First-principles data

crystal & symmetry & system & observed & method & remark & result \\
\hline
Ca2LaFeO6 & R-3 & -3.6% biaxial strain in the (0001) plane, other dimensions held & - & PBE+U & - & largest local magnetic moment (spin contribution) 3.018 μB \\
trigonal NiMnCs$_{2}$I$_{6}$ & P$\bar{3}$m1, trigonal & -3.6% [1$\bar{1}$00] uniaxial strain & - & B3LYP & - & largest local magnetic moment (spin contribution) 4.450 μB \\
hexagonal Fe$_{2}$BaS$_{4}$ & P6$_{3}$22, hexagonal & +2% [11$\bar{2}$0] uniaxial strain & - & DFT (LDA) & - & largest local magnetic moment (spin contribution) 2.704 μB \\
FeF3 & Pm-3m & +0.8% biaxial strain in the (001) plane & unstrained FeF3 (pyrochlore, Fd-3m): ordered moment = 3.32 μB (for Fe, neutron diffraction) & DFT-PBEsol & - & largest local magnetic moment (spin contribution) 3.908 μB; elastic strain energy 1.288 meV/atom; mean in-plane stress σ$_{∥}$ (positive = tensile) 1.898 GPa \\
rhombohedral NiZnO$_{2}$ & R$\bar{3}$m, rhombohedral & - & - & DFT (LDA) & - & largest local magnetic moment (spin contribution) 1.472 μB \\
trigonal Mn$_{2}$V$_{3}$Ba$_{5}$O$_{15}$ & P$\bar{3}$m1, trigonal & - & - & PBE+U & - & largest local magnetic moment (spin contribution) 4.250 μB \\
tetragonal MnHfSr$_{2}$O$_{6}$ & P4/mmm, tetragonal & -3% [001] uniaxial strain & - & DFT-PBEsol & not the ground state & largest local magnetic moment (spin contribution) 2.766 μB \\
cubic perovskite FeRbF$_{3}$ & - & - & ordered moment = 4.6 μB (for Fe) & DFT-PBEsol & not the ground state; doubtful & largest local magnetic moment (spin contribution) 3.328 μB \\
tetragonal NiNaTlF$_{4}$ & I4mm, tetragonal & - & - & DFT-PBE & - & largest local magnetic moment (spin contribution) 1.708 μB \\
rhombohedral CrInO$_{3}$ & R3c, rhombohedral & biaxially strained by +2% in the (11$\bar{2}$0) plane & unstrained CrInO3 (Pnma): ordered moment = 2.5 μB (for Cr, 1.5 K, neutron powder diffraction) & DFT-PBE & - & largest local magnetic moment (spin contribution) 2.716 μB; elastic strain energy 6.977 meV/atom; mean in-plane stress σ$_{∥}$ (positive = tensile) 5.041 GPa \\
tetragonal VSc$_{2}$S$_{4}$Cl$_{2}$ & I4/mmm, tetragonal & - & - & LAK & - & largest local magnetic moment (spin contribution) 1.156 μB \\
Sr2FePtO6 & P4/mmm & - & - & HSEsol & - & largest local magnetic moment (spin contribution) 3.792 μB \\
TiVO3 & R-3 & - & - & DFT-PBEsol & - & largest local magnetic moment (spin contribution) 1.817 μB \\
KLuCo2F8 & I422 & - & - & PBE+U & - & largest local magnetic moment (spin contribution) 2.790 μB \\
hexagonal Zn$_{3}$FeKF$_{9}$ & P$\bar{6}$c2, hexagonal & - & - & DFT-r2SCAN & - & largest local magnetic moment (spin contribution) 3.710 μB \\
orthorhombic Cr$_{3}$ZrN$_{4}$ & Cmmm, orthorhombic & - & - & HSE03 & not the ground state & largest local magnetic moment (spin contribution) 2.562 μB \\
orthorhombic V$_{2}$LiO$_{5}$ & Pmmn, orthorhombic & - & - & DFT-r2SCAN & - & largest local magnetic moment (spin contribution) 0.575 μB \\
MgCu2-type Al$_{2}$Er & - & - & ordered moment = 8.8 μB (for Er, neutron diffraction) & DFT-PBE & - & largest local magnetic moment (spin contribution) 2.552 μB \\
hexagonal MnZr$_{6}$Te$_{2}$ & P$\bar{6}$2m, hexagonal & biaxially strained by +3% in the (10$\bar{1}$0) plane & - & DFT-HSE06 & - & largest local magnetic moment (spin contribution) 3.474 μB \\
tetragonal VTaSe$_{5}$ & I4mm, tetragonal & - & - & DFT-HSE06 & - & largest local magnetic moment (spin contribution) 1.556 μB \\
monoclinic Mn$_{3}$SSe$_{2}$ & C2/m, monoclinic & biaxially strained by +3% in the (010) plane & - & DFT-PBE & - & largest local magnetic moment (spin contribution) 4.138 μB \\
hexagonal Gd$_{2}$O$_{3}$ & P6/mmm, hexagonal & - & - & DFT-HSE06 & - & largest local magnetic moment (spin contribution) 6.849 μB \\
rhombohedral NiClI & R3m, rhombohedral & under 4 GPa & - & DFT (LDA) & - & largest local magnetic moment (spin contribution) 0.716 μB \\
rhombohedral TiZrMn$_{2}$O$_{6}$ & R3, rhombohedral & biaxially strained by +3.6% in the (0001) plane & - & mBJ & not the ground state & largest local magnetic moment (spin contribution) 4.605 μB \\
monoclinic MnCdTe$_{2}$ & Cm, monoclinic & - & - & DFT-PBEsol & - & largest local magnetic moment (spin contribution) 4.116 μB \\
cubic BiFeSrBaO$_{6}$ & F$\bar{4}$3m, cubic & - & - & RPBE & not the ground state & largest local magnetic moment (spin contribution) 2.539 μB \\
monoclinic CoLiCsF$_{4}$ & P2$_{1}$/c, monoclinic & - & - & DFT-r2SCAN & - & largest local magnetic moment (spin contribution) 2.710 μB \\
CoAl2O4 & Fd-3m & - & ordered moment = 1.9 μB (spinel, for Co, 3 K, neutron powder diffraction) & DFT (LDA) & not the ground state & largest local magnetic moment (spin contribution) 2.492 μB \\
monoclinic Cr$_{8}$MnMg$_{3}$O$_{16}$ & Cm, monoclinic & - & - & DFT-r2SCAN & - & largest local magnetic moment (spin contribution) 4.440 μB \\
monoclinic CoLiF$_{4}$ & P2$_{1}$/c, monoclinic & -1% [100] uniaxial strain & unstrained CoLiF4 (P21/c): ordered moment = 3.62 μB (for Co, 2 K, neutron powder diffraction) & PBE0 & not the ground state & largest local magnetic moment (spin contribution) 3.171 μB \\
rhombohedral FeBiO$_{3}$ & R3c, rhombohedral & biaxially strained by +0.5% in the (0001) plane & unstrained FeBiO3 (R3c): ordered moment = 3.75 μB (for Fe) & LDA+U & not the ground state & largest local magnetic moment (spin contribution) 4.146 μB \\
hexagonal Nb$_{3}$Co$_{2}$K$_{3}$O$_{12}$ & P$\bar{6}$2m, hexagonal & - & - & PBE+U & - & largest local magnetic moment (spin contribution) 2.850 μB \\